r2SCAN gives chalcopyrite ZnSiP2 (-2.4% (110) biaxial strain, out-of-plane dimension fixed) a calculated E_g of 1.29 eV. Experiment gives unstrained ZnSiP2 (I-42d) a band gap of 2.07 eV (experimental pseudodirect gap quoted from Landolt-Börnstein).